## Ru₂FePb in #225
PBEsol results
largest local spin magnetic moment μ_spin: 3.139 Bohr magnetons
Poisson's ratio νH in the Hill approximation: 0.339
vL (polycrystal): 4.930 km s⁻¹
vt (polycrystal): 2.433 km s⁻¹
Debye temperature ΘD from the average sound velocity: 328.3 K

## CdMnTe2 in R3m, at 1.5 GPa
SCAN results
largest local spin magnetic moment μ_spin: 4.393 Bohr magnetons

## cubic perovskite KNiF₃ in #221
PBE0 results
remark: not the ground state
largest local spin magnetic moment μ_spin: 1.828 Bohr magnetons
experiment: ordered moment 2.2 μB (perovskite, for Ni)

## VO in #166, uniaxial [0001] strain of +1%
mBJ results
largest local spin magnetic moment μ_spin: 2.461 Bohr magnetons

## Sr₃VRhO₆ in #167
r2SCAN results
largest local spin magnetic moment μ_spin: 1.850 Bohr magnetons

## Cd4MnS5 in R3m
LDA+U results
largest local spin magnetic moment μ_spin: 4.465 Bohr magnetons

## Cu2CdSnO4 in P4mm
PBE results
remark: doubtful
largest local spin magnetic moment μ_spin: 0.091 Bohr magnetons

## K2Co2F7 in C2
r2SCAN results
largest local spin magnetic moment μ_spin: 3.180 Bohr magnetons

## CrF₂ in #14, (100) in-plane biaxial strain of +2.4%
LDA (VWN)+U results
largest local spin magnetic moment μ_spin: 3.366 Bohr magnetons
experiment: unstrained CrF2 (distorted rutile, P21/c): ordered moment 4 μB (for Cr)

## inverse Heusler Mn2CoAl in F-43m, +2.4% biaxial strain in the (001) plane, other dimensions held
PBE results
remark: doubtful
largest local spin magnetic moment μ_spin: 2.579 Bohr magnetons

## Sr₃BVO₇ in #186
r2SCAN results
largest local spin magnetic moment μ_spin: 0.000 Bohr magnetons

## KNaNiF₄ in #42, (110) in-plane biaxial strain of +1%
r2SCAN results
largest local spin magnetic moment μ_spin: 1.704 Bohr magnetons
strain energy: 0.501 meV atom⁻¹
mean biaxial stress (tension positive): 0.906 GPa

## KMn₈O₁₃ in #148
r2SCAN results
largest local spin magnetic moment μ_spin: 3.870 Bohr magnetons

## Y₃Cr₁₃B₂ in #191
PBE results
largest local spin magnetic moment μ_spin: 0.000 Bohr magnetons

## LaMn5Co2O12 in C2/m
r2SCAN results
largest local spin magnetic moment μ_spin: 3.880 Bohr magnetons

## Cr₄S₃OBr₄, 2D sheet, strained +2% along both in-plane axes
r2SCAN results
largest local spin magnetic moment μ_spin: 3.050 Bohr magnetons

## Ba3FeVO7 in I4mm
r2SCAN results
largest local spin magnetic moment μ_spin: 3.870 Bohr magnetons

## VSSe, 2D sheet
PW91 results
largest local spin magnetic moment μ_spin: 0.892 Bohr magnetons

## Gd6Pt2Ga in Immm
PBE+U results
largest local spin magnetic moment μ_spin: 7.020 Bohr magnetons

## CuF₂, 2D sheet, strained +2.4% along both in-plane axes
HSEsol results
largest local spin magnetic moment μ_spin: 0.805 Bohr magnetons

## Mn₂TiMoO₇ in #8
mBJ results
largest local spin magnetic moment μ_spin: 4.529 Bohr magnetons

## SrNi₂Ta₂O₉ in #36
r2SCAN results
largest local spin magnetic moment μ_spin: 1.230 Bohr magnetons

## HfWTi₂O₈ in #115
PBEsol results
largest local spin magnetic moment μ_spin: 0.464 Bohr magnetons

## Pb₂FeNbO₆ in #25, antiferromagnetic order between adjacent (100) planes
PBEsol+U results
largest local spin magnetic moment μ_spin: 4.079 Bohr magnetons
experiment: PbFe0.5Nb0.5O3 (alloy, rhombohedral perovskite, R3): ordered moment 2.55 μB (polycrystal, for Fe, 4.2 K, neutron diffraction)

## CrFeAlSb in #4, uniaxial [001] strain of -2%
PBE results
largest local spin magnetic moment μ_spin: 2.124 Bohr magnetons
strain energy: 2.946 meV atom⁻¹
uniaxial stress σ (positive in tension): -3.115 GPa

## KFe₃F₁₀ in #28
r2SCAN results
largest local spin magnetic moment μ_spin: 4.270 Bohr magnetons

## Gd₆Tl₂₃B in #225
PBE+U results
largest local spin magnetic moment μ_spin: 7.030 Bohr magnetons

## CuCrS₂ in #160
r2SCAN results
largest local spin magnetic moment μ_spin: 3.047 Bohr magnetons
experiment: ordered moment 2.37 μB (for Cr, by neutron diffraction)

## FeNbO₄ in #65, antiferromagnetic order between adjacent (010) planes
LAK results
largest local spin magnetic moment μ_spin: 4.169 Bohr magnetons

## α-Cr₂O₃
PBE results
largest local spin magnetic moment μ_spin: 2.814 Bohr magnetons
experiment: ordered moment 2.76 μB (for Cr, extrapolated to 0 K)

## Mg3CuZn2O6 in P3m1
HSE03 results
largest local spin magnetic moment μ_spin: 0.779 Bohr magnetons

## Cs₄BiVCl₁₂ in #166
r2SCAN results
largest local spin magnetic moment μ_spin: 0.619 Bohr magnetons